Computed values

Pt2GeSi (Pmc21), +2.4% uniaxial strain along [001] by r2SCAN meta-GGA -> density of electronic states g(E) within roughly 0.2 eV on either side of the Fermi level 0.222 states/eV per atom
MgCdMnO3 (P3m1) by DFT (PBEsol) -> heat of formation -1.62 eV atom⁻¹
CdMnTe2 (Cm), uniaxial strain ∥ [010]: +3.6% by MACE-MPA-0 (machine-learned potential) -> energy relative to the unstrained structure 5.223 meV/atom, applied uniaxial stress (σ > 0 for tension) 1.294 GPa
CeLaSb2Te2 (P4mm) by PET-OMat-S (machine-learned potential) -> heat of formation -1.23 eV atom⁻¹
SiS2-type beryllium dichloride, uniaxial strain ∥ [001]: +1.5% by rev-vdW-DF2 -> cell volume per atom 21.8 Å3/atom; vs experiment: unstrained BeCl2 (Ibam): volume = 22.58 Å³/atom (diffraction)
SnVGe2 (P-4m2) by MACE-MPA-0 (machine-learned potential) -> cell volume per atom 26.6 Å3/atom
Ga5As2Sb3 (R3m), -3% uniaxial strain along [0001] by DFT (PBE) -> lattice parameter along the a axis 4.299 angstrom, c 50.63 angstrom, volumetric mass density 5.310 g/cm3, mean NN distance 2.558 angstrom, d_min(As–first shell) 2.453 angstrom, maximum first-shell bond length around arsenic 2.575 angstrom
La3GaBr3 (Pm-3m) by PET-OMat-S (machine-learned potential) -> cell volume per atom 33.1 Å3/atom; vs experiment: volume = 32.03 Å³/atom (diffraction)
LaAuSb2 (P4/nmm) by r2SCAN meta-GGA (remark: doubtful: it includes the strain energy of another functional's geometry) -> heat of formation -0.86 eV atom⁻¹
yttrium orthotantalate (YTaO4) (Cmmm) by WC -> heat of formation -3.20 eV atom⁻¹; vs experiment: YTaO4 (M' monoclinic, P2/c): formation enthalpy = -2067 kJ/mol (powder, 298 K, oxide melt solution calorimetry with literature oxide enthalpies)
Ge2V2Te5 (P-3m1), under biaxial strain of -1.5% in the (0001) plane by rVV10 -> magnetic moment per atom 0.45 μ_B/atom
SnHfSi2O8 (P3m1) by DFT (PBE) (remark: doubtful: it includes the strain energy of another functional's geometry) -> heat of formation -2.32 eV atom⁻¹
BaSrZr2O6 (Fm-3m) by SevenNet-l3i5 (machine-learned potential) -> cell volume per atom 15.1 Å3/atom
AuSbSSe (R3m), at a pressure of 4 GPa by PBE+D3 (remark: doubtful: the gap is so narrow that the bands may be inverted) -> directional harmonic mean hole mass ⟨1/mh*⟩⁻¹ 0.492 mₑ
Hf2Mo3N5 (R-3m) by optB88-vdW -> density of electronic states g(E) within roughly 0.2 eV on either side of the Fermi level 0.556 states/eV per atom
Ru3Ir (P-3m1) by SCAN -> density of electronic states g(E) within roughly 0.2 eV on either side of the Fermi level 0.762 states/eV per atom
Cd2Zn6S7Se (Cm), under biaxial strain of +1.5% in the (010) plane by DFT (PBEsol) -> maximum first-shell bond length around sulfur 2.543 angstrom, lattice strain Δd/d0 of the (010) planes -1.311 %
C54 titanium disilicide, under biaxial strain of +3.6% in the (001) plane by DFT (PBEsol) -> maximum first-shell bond length around titanium 2.841 angstrom, lattice strain Δd/d0 of the (001) planes -0.874 %
Si2GeSn (R3m) by DFT (PBE) -> heat of formation 0.15 eV atom⁻¹
PbBeS2 (R-3m) by DFT (PBEsol) -> density of electronic states g(E) within roughly 0.2 eV on either side of the Fermi level 0.090 states/eV per atom
Sr2RuNbO6 (P4/mmm) by SCAN -> magnetic moment per atom 0.00 μ_B/atom
KBa2V3O10 (P4/mmm) by PBE+U -> cell volume per atom 14.0 Å3/atom
PbSb2O6-type strontium metaantimonate (P-31m) by DFT (PBE) -> minimum optical phonon frequency ω_min at the Γ point (imaginary modes negative) 117.4 cm⁻¹, relative permittivity εr (electronic contribution, averaged over directions) 3.459, direction-averaged n(0) 1.860, refractive index difference ne − no -0.195
Rb2ClBr (P4/mmm), +3% biaxial strain in the (001) plane, other dimensions held by DFT (PBE) -> mean NN distance 3.604 angstrom, d_min(Cl–first shell) 3.586 angstrom, maximum first-shell bond length around chlorine 3.586 angstrom